DFT results

When tetragonal ordered Co3Ga0.5Al0.5 (space group P4/mmm) (at a pressure of 1.5 GPa) is calculated with PBEsol, the lattice constant a is 3.518 Å, the lattice constant c is 7.059 Å, the density is 8.557 g/cm³, the mean distance to the nearest neighbour is 2.488 Å and the mean distance from the Co site to its 12 nearest neighbours is 2.491 Å. We ran PBE on tetragonal PbAgLaSb (space group P4/nmm) (+1.5% (110) biaxial strain) and found that its density of states within about 0.2 eV of the Fermi level is 0.610 states/eV per atom, its energy relative to the unstrained cell is 3.425 meV/atom and its mean in-plane stress, positive in tension is 1.292 GPa. When CuAu-ordered InGaSb2 (space group P-4m2) is calculated with PBE, the energy relative to the P3m1 structure is -17.02 meV/atom. When orthorhombic HgSnSTe (space group Pmm2) is calculated with r2SCAN, the formation energy is -0.2 eV/atom. When orthorhombic PdNiRu (space group Fmm2) is calculated with PBE, the volume is 14 Å³/atom. When double perovskite barium yttrium niobate is calculated with PBEsol, the volume is 15 Å³/atom. Measurements on Ba2YNbO6 (Fm-3m) find a volume of 14.99 Å³/atom (diffraction). When orthorhombic ordered HfSn0.5Ge0.5O4 (space group Cmmm) (+0.5% (001) biaxial strain) is calculated with PBEsol (remark: without LO-TO splitting), the highest zone-center phonon is 772 cm-1. When Hf2ZrGeO8 (space group Pmm2) is calculated with PBE, the lattice constant a is 3.532 Å, the lattice constant b is 3.560 Å, the lattice constant c is 10.68 Å, the density is 8.023 g/cm³ and the mean distance to the nearest neighbour is 2.020 Å. We ran PBEsol on Na2ZnBr4 (space group Pnma) (-0.8% biaxial strain in the (001) plane) and found that its volume is 29 Å³/atom. Experimentally, unstrained Na2ZnBr4 (Pnma) has a volume of 29.81 Å³/atom (diffraction). We ran revPBE on tetragonal Li4AsH (space group I41/a) (-2.25% [001] uniaxial strain, lateral dimensions fixed) and found that its hole mass (harmonic mean over directions) is 0.977 m_e, its energy relative to the unstrained cell is 0.235 meV/atom and its uniaxial stress, positive in tension is -1.600 GPa. When trigonal ordered Hf1.5Zr1.5Al3C5 (space group P-3m1) (under uniaxial strain of -3% in the [0001] direction) is calculated with PBEsol, the volume is 12 Å³/atom. We ran PBEsol+D3 on trigonal AuKSeO6 (space group P312) and found that its formation energy is -0.6 eV/atom. We ran PBEsol on tetragonal VLiO2 (space group P4/mmm) (remark: not the ground state) and found that its formation energy is -2.3 eV/atom. We ran PBEsol on MnP-type FeP (space group Pnma) (+1% biaxial strain in the (001) plane) (remark: not the ground state) and found that its density of states within about 0.2 eV of the Fermi level is 0.481 states/eV per atom, its spin polarisation near the Fermi level is -46.32 %, its largest spin moment on one atom is 0.399 μB, its energy relative to the unstrained cell is 2.909 meV/atom and its mean in-plane stress, positive in tension is 4.066 GPa. Measurements on unstrained FeP (Pnma) find an ordered moment of 0.46 μB (for Fe, 4.2 K, Fe I site). We ran PBE+D3 on orthorhombic Sn3CdO4 (space group Pmm2) (remark: doubtful: the gap is so narrow that the bands may be crossed or inverted) and found that its calculated smallest direct gap is 1.278 eV. We ran MACE-MPA-0 (machine-learned potential) on rhombohedral AlInO3 (space group R32) and found that its shear modulus (Hill average) is 86.38 GPa, its Young's modulus (Hill average) is 224.4 GPa, its elastic constant C11 is 331.6 GPa, its elastic constant C12 is 156.3 GPa, its elastic constant C13 is 109.3 GPa and its elastic constant C33 is 277.4 GPa. We ran PBEsol on orthorhombic Cr2TiGe6 (space group C222) (-4.5% (001) biaxial strain) (remark: doubtful) and found that its density of states within about 0.2 eV of the Fermi level is 0.365 states/eV per atom and its spin polarisation near the Fermi level is -30.06 %. We ran PBEsol on rhombohedral ZrHf2CAs (space group R3m) and found that its volume is 17 Å³/atom. When a 2D sheet of ordered InSe0.5S0.5 is calculated with LDA, the mean in-plane Young's modulus of the sheet is 56.47 N/m. When trigonal BiSnCuPd (space group P3m1) is calculated with MACE-MPA-0 (machine-learned potential), the volume is 21 Å³/atom. When trigonal AlBaGeH (space group P3m1) is calculated with PET-MAD-S 1.6 (machine-learned potential), the lowest optical phonon at the zone centre (negative if imaginary) is 112.6 cm⁻¹. When orthorhombic W5Mo (space group Cmmm) is calculated with PBEsol, the density of states within about 0.2 eV of the Fermi level is 0.496 states/eV per atom. When moschelite (dimercury diiodide) (under uniaxial strain of +0.75% in the [100] direction) is calculated with LDA, the energy relative to the unstrained cell is 0.022 meV/atom and the uniaxial stress, positive in tension is 0.036 GPa. When AlTaO4 (space group Cmc21) is calculated with PBE, the longest distance from O to its first shell of neighbours is 2.011 Å.